First-principles data

## monoclinic InGaAlSb2As in Cc
MACE-MPA-0 (machine-learned potential) results
mean atomic volume: 29.4 Å^3/atom

## cubic Co2GaGe in Fm-3m, +3% (001) biaxial strain
rev-vdW-DF2 results
mean atomic volume: 12.4 Å^3/atom

## YScIn2N4 in Pmm2
PBEsol results
mean atomic volume: 12.7 Å^3/atom

## ScZrRhCu in F-43m, +1.5% biaxial strain in the (001) plane
HISS results
mean atomic volume: 17.5 Å^3/atom

## tetragonal MoW7 in P4/mmm
EAM (force field) results
mean atomic volume: 15.9 Å^3/atom

## hexagonal Cu3Sn in P6_3/mmc, +1.5% (11-20) biaxial strain
PET-MAD-S 1.6 (machine-learned potential) results
mean atomic volume: 14.3 Å^3/atom
measured: unstrained Cu3Sn (Cmcm): volume = 14.27 Å³/atom (293 K, diffraction)

## MgCd2SbClI2 in Pm
HSE06 results
mean atomic volume: 38.5 Å^3/atom

## Nowotny–Juza LiZnP
LDA results
mean atomic volume: 14.7 Å^3/atom
measured: volume = 16.08 Å³/atom (diffraction)

## hexagonal Ca2AgCuAs2 in P-6m2
MS1 results
mean atomic volume: 21.5 Å^3/atom

## tetragonal BeAg2TiS4 in I-42m
PBEsol+U results
mean atomic volume: 19.7 Å^3/atom

## Cd2HgZnSeS3 in Pmm2
HSE06 results
mean atomic volume: 24.9 Å^3/atom

## orthorhombic Sn2Ge4SiC in Fmm2
HSE03 results
mean atomic volume: 21.9 Å^3/atom

## AuSb in Cmcm
LDA results
mean atomic volume: 23.7 Å^3/atom

## CoCu2In in P4/mmm
PBEsol results
mean atomic volume: 13.0 Å^3/atom

## MgRh5 in R32, at 12 GPa
HISS results
mean atomic volume: 13.1 Å^3/atom

## tetragonal In4P2AsSb in I-4
PBEsol results
mean atomic volume: 28.2 Å^3/atom

## cubic Mo in Fd-3m
HSE06 results
mean atomic volume: 16.0 Å^3/atom
measured: Mo (Im-3m): volume = 15.59 Å³/atom (diffraction)

## rhombohedral CdZn3Si2O8 in R-3m
PET-OMAD-S (machine-learned potential) results
mean atomic volume: 10.2 Å^3/atom

## rhombohedral SnSi3 in R3m, +0.8% (0001) biaxial strain
SevenNet-l3i5 (machine-learned potential) results
mean atomic volume: 24.2 Å^3/atom

## orthorhombic Ta2NbVS8 in Pmm2
r2SCAN+D3(BJ) results
mean atomic volume: 19.3 Å^3/atom

## orthorhombic In3NAs2 in Imm2
r2SCAN results
mean atomic volume: 23.4 Å^3/atom

## tetragonal Hf2Pd3Ag in P4mm
BEEF-vdW results
mean atomic volume: 17.8 Å^3/atom

## monoclinic Ba4SrAu2S7O in Cm
r2SCAN results
mean atomic volume: 26.5 Å^3/atom

## trigonal PdAuNiSn2 in P3m1, +1% (10-10) biaxial strain
optB88-vdW results
mean atomic volume: 19.5 Å^3/atom

## tetragonal Be2CdPbSe4 in I-4
LDA results
mean atomic volume: 22.6 Å^3/atom

## trigonal Y3As2Bi in P-3m1, +1.6% (0001) biaxial strain
OFR2 results
mean atomic volume: 26.4 Å^3/atom

## rhombohedral Sn5SSe3Te in R3m, -1.5% uniaxial deformation along [0001]
r2SCAN results
mean atomic volume: 27.8 Å^3/atom

## ZrHf2C2 in Immm
SG4 results
mean atomic volume: 14.8 Å^3/atom

## Ti3Nb2AlRu6 in C2/m
GAM results
mean atomic volume: 14.8 Å^3/atom

## Hg6S2Te3Se in P1
PET-MAD-S 1.6 (machine-learned potential) results
mean atomic volume: 31.2 Å^3/atom

## monoclinic SrSnO3 in C2/m
r2SCAN results
mean atomic volume: 14.9 Å^3/atom
measured: SrSnO3 (Pnma): volume = 13.13 Å³/atom (diffraction)

## rhombohedral Hg7Se6Te in R3m
r2SCAN results
mean atomic volume: 30.4 Å^3/atom